## ReSTe(0 0 1) slab (F-43m), 15.3 Å thick film
DFT-PBE results
mean NN distance: 2.488 angstrom
film thickness measured between the outermost atomic centers: 13.44 angstrom
closest atom–atom distance: 2.284 angstrom

## CoNaRb<sub>2</sub>F<sub>6</sub>(1 1 0) slab (Fm-3m), 6.1 Å thick film
rSCAN results
CBM depth below vacuum: 5.35 eV

## hafnium trisulfide (HfS<sub>3</sub>) (P2<sub>1</sub>/m), Sc-for-Hf substitution, +1.5% (001) epitaxial strain, dopant fraction 1/8
PBE+D3(BJ) results
lattice constant a: 5.121 angstrom
b lattice parameter: 3.626 angstrom
c: 8.793 angstrom
average nearest-neighbor distance at the 8-coordinate dopant site: 2.653 angstrom
relative variation of the volume per atom: -0.143 %

## GeSiO<sub>4</sub> (C222<sub>1</sub>), neutral F in an interstitial position, 24-atom supercell, referenced to the pure elements
DFT-PBEsol results
remark: doubtful: it includes the strain energy of another functional's geometry
formation energy: 0.27 eV

## BST50 (BaSrTi<sub>2</sub>O<sub>6</sub>) (Fm-3m)
DFT-r2SCAN results
directionally averaged hole effective mass (harmonic mean): 1.175 m0
maximum phonon frequency at Γ (simulation cell): 791.8 cm⁻¹

## SrGaAl (P-6m2), (11-20) surface, 10.9 Å film
DFT-PBEsol results
theoretical bandgap: 0.00 eV

## potassium hexabromostannate (K<sub>2</sub>SnBr<sub>6</sub>) (P2<sub>1</sub>/c), Se-for-Br substitution (site 3 of 3), Se doping level: 8.33%
HSE06@PBE results
total spin moment m<sub>s</sub> of the cell: 1 μB
largest local magnetic moment (spin contribution): 0.339 μB

## magnesium indium sulfide (MgIn<sub>2</sub>S<sub>4</sub>) (I4<sub>1</sub>/amd), Ag-for-Mg substitution, substituted fraction x = 1/4
DFT-r2SCAN results
energy of substitution: 3.75 eV

## Cd<sub>2</sub>MgTe<sub>3</sub>(11-20) slab (P3m1), 9.3 Å thick film
DFT (LDA) results
theoretical direct gap E<sub>g</sub>,dir: 1.688 eV

## hafnium silicate (HfSiO<sub>4</sub>) (I4<sub>1</sub>/amd)
HSE06@PBE results
theoretical direct gap E<sub>g</sub>,dir: 7.832 eV

## Bi2Sb2SeTe5, sheet
RPBE results
remark: doubtful
CBM depth below vacuum: 4.06 eV

## InAgI<sub>4</sub> (P-3m1), Te-for-I substitution (site 3 of 4), substituted fraction x = 1/24
PBE+D3(BJ) results
energy of substitution: 0.42 eV

## NbTi<sub>3</sub>Si<sub>8</sub> (Amm2), As-for-Si substitution (next to 2 Nb, 4 Si and 2 Ti), As doping level: 12.5%
DFT (LDA) results
N(E) within ~0.4 eV of E<sub>F</sub>: 0.432 states/eV per atom

## Ta<sub>3</sub>Hf<sub>3</sub>BC<sub>5</sub> (Cm)
DFT-PBE results
N(E) within ~0.4 eV of E<sub>F</sub>: 0.264 states/eV per atom

## Ti<sub>4</sub>ZrN<sub>5</sub> (I4/m)
DFT-r2SCAN results
N(E) within ~0.4 eV of E<sub>F</sub>: 0.425 states/eV per atom

## nickel monoaluminide (NiAl) (R-3m), (10-10) facet, 3.9 Å thick film
DFT-PBE results
mean NN distance: 2.400 angstrom
film thickness measured between the outermost atomic centers: 2.637 angstrom
closest atom–atom distance: 2.372 angstrom

## ScInSiGeO7 (P1)
DFT-r2SCAN results
remark: doubtful: the cell and its end members may not have kept one structure
enthalpy of mixing ΔH<sub>mix</sub> from the C2 end members ScInSi<sub>2</sub>O<sub>7</sub> and ScInGe<sub>2</sub>O<sub>7</sub>: 5.158 meV atom⁻¹

## R8 Si (R-3), neutral H interstitial, 32-atom cell
HSE03 results
theoretical occupied-unoccupied gap: 0.000 eV

## zinc oxide (ZnO) (F-43m)
PET-OMAD-S+D3(BJ) (machine-learned potential) results
volume per atom: 11.6 Å³/atom
measured: ZnO (P63mc): volume = 11.90 Å³/atom (293 K, diffraction)

## TiZrSi<sub>4</sub>(0 1 0) slab (Amm2), 5.4 Å thick film
DFT-r2SCAN results
N(E) within ~0.2 eV of E<sub>F</sub>: 0.747 states/eV per atom

## CoYC<sub>2</sub>(0 1 0) slab (Amm2), 6.8 Å thick film
DFT-r2SCAN results
E<sub>vac</sub> − E<sub>F</sub>: 4.02 eV

## InAl<sub>2</sub>AsBi<sub>2</sub>(0 1 0) slab (Cm), 8.9 Å thick film
LAK results
CBM depth below vacuum: 3.57 eV

## In2GaP3 (P3m1), under +0.5% of biaxial strain in the (0001) plane ({111} on the underlying cubic axes)
DFT-PBE results
theoretical width of the largest electronic gap close to E<sub>F</sub>: 0.557 eV
theoretical occupied-unoccupied gap: 0.557 eV

## Sn<sub>8</sub>TeS<sub>3</sub>Se<sub>4</sub>, free-standing 2D crystal
DFT (LDA) results
mean NN distance: 2.653 angstrom
thickness between the outermost atoms: 3.113 angstrom
lattice constant a: 8.341 angstrom
average distance from S to the nearest atom: 2.545 angstrom
average distance from Te to the nearest atom: 2.893 angstrom